Simulation summary

Within PET-OMAD-S (machine-learned potential), Ca$_3$GaIn$_2$Mg$_3$ (space group P-62m, hexagonal) is found to have a V/N of 25.5 Å^3/atom. Within DFT-PBEsol, B$_2$TiV (space group Pmc2$_1$, orthorhombic) (5 GPa) is found to have a V/N of 9.4 Å^3/atom. Nb$_2$PtTe$_6$ (space group C2/m, monoclinic) (2 GPa) was studied in r2SCAN+rVV10, where its V/N equals 26.0 Å^3/atom. Within PET-OMat-S (machine-learned potential), CdGeK$_2$SSe$_3$ (space group P2, monoclinic) is found to have a V/N of 28.3 Å^3/atom. AlMo$_2$Ti$_3$ (space group P4/mmm, tetragonal) was studied in MACE-MPA-0 (machine-learned potential), where its V/N equals 16.1 Å^3/atom. CoMn$_2$Si (space group F-43m, cubic) was studied in rSCAN, where its V/N equals 12.2 Å^3/atom. O$_9$Si$_4$Sr (space group P-6c2, hexagonal) was studied in rigid-ion Morse (force field), where its V/N equals 12.7 Å^3/atom. C$_2$Ge$_2$Si$_3$Ta (space group P-4m2, tetragonal) was studied in SevenNet-l3i5 (machine-learned potential), where its V/N equals 15.2 Å^3/atom. As$_2$Ga$_2$NSb (space group P3m1, trigonal) was studied in vdW-DF2, where its V/N equals 23.1 Å^3/atom. CaO$_{10}$V$_4$ (space group Pmm2, orthorhombic) (alternating spin-up and spin-down (100) planes) was studied in DFT-PBEsol, where its V/N equals 12.8 Å^3/atom. Within rev-vdW-DF2, Ga2B2N3As (space group R3m) is found to have a V/N of 10.8 Å^3/atom. Within MS1, ordered Ba$_{0.75}$Sr$_{0.25}$O (space group Amm2, orthorhombic) is found to have a V/N of 26.1 Å^3/atom. CoCuIrW (space group F-43m, cubic) was studied in MACE-MPA-0 (machine-learned potential), where its V/N equals 13.5 Å^3/atom. Within DFT-PBEsol, CdHgSeTe (space group R3m, rhombohedral) is found to have a V/N of 31.6 Å^3/atom. Within hybrid DFT (HSE06), wurtzite-stannite Cu$_2$GeSe$_4$Zn is found to have a V/N of 22.1 Å^3/atom. In the lab, Cu2GeSe4Zn (I-42m) shows a volume of 21.73 Å³/atom (diffraction). Within DFT (r2SCAN), CdPb$_3$Te$_4$ (space group R-3m, rhombohedral) (+1.2% (0001) biaxial strain) is found to have a V/N of 33.4 Å^3/atom. Within DFT-PBEsol, BaNbO$_6$Sb (space group P312, trigonal) is found to have a V/N of 15.6 Å^3/atom. Within DFT-PBEsol, PtNiPb2O6 (space group R3) (remark: doubtful) is found to have a V/N of 12.0 Å^3/atom. Within MS-PBEl, MoCo3Si4 (space group R3) is found to have a V/N of 11.8 Å^3/atom. Ir$_5$Pd$_2$RhZr$_8$ (space group Cm, monoclinic) was studied in DFT (r2SCAN), where its V/N equals 18.5 Å^3/atom. Within PET-MAD-S 1.6+D3(BJ) (machine-learned potential), Ga$_2$SSb$_2$Se$_5$ (space group Cm, monoclinic) (+0.75% strain applied along the [001] axis) is found to have a V/N of 24.2 Å^3/atom. alpha-O$_2$Te was studied in TM, where its V/N equals 14.3 Å^3/atom. Measurements on it find a volume of 14.66 Å³/atom (diffraction). Within DFT-PBEsol, Ge3Si3N8 (space group P-6) is found to have a V/N of 11.4 Å^3/atom. BaGe$_2$PdRu (space group I-4m2, tetragonal) was studied in DFT-PBEsol, where its V/N equals 20.7 Å^3/atom. CsLiS$_2$Zn (space group I-4m2, tetragonal) was studied in SCAN+rVV10, where its V/N equals 22.6 Å^3/atom. BaCu$_2$S$_4$Sn (space group I222, orthorhombic) was studied in hybrid DFT (HSE06), where its V/N equals 24.5 Å^3/atom. Ca$_6$Eu (space group R-3, rhombohedral) (+2.4% (0001) biaxial strain) was studied in DFT-PBEsol, where its V/N equals 41.6 Å^3/atom. triclinic CuO$_4$W (3 GPa) was studied in DFT-PBEsol, where its V/N equals 10.6 Å^3/atom. Experimentally, CuO4W (P-1) at ambient pressure has a volume of 11.10 Å³/atom (diffraction). Cd$_6$Se$_5$Te$_3$Zn$_2$ (space group P3m1, trigonal) was studied in DFT-PBEsol, where its V/N equals 28.9 Å^3/atom. Within DFT-PBEsol, AlMnPt$_2$ (space group Cmmm, orthorhombic) (remark: not the ground state) is found to have a V/N of 14.2 Å^3/atom. Within PET-MAD-S 1.6 (machine-learned potential), Sr3SnS4 (space group Pm-3m) is found to have a V/N of 26.9 Å^3/atom. Lu$_2$MoO$_6$ (space group I-42m, tetragonal) was studied in DFT (r2SCAN), where its V/N equals 13.6 Å^3/atom.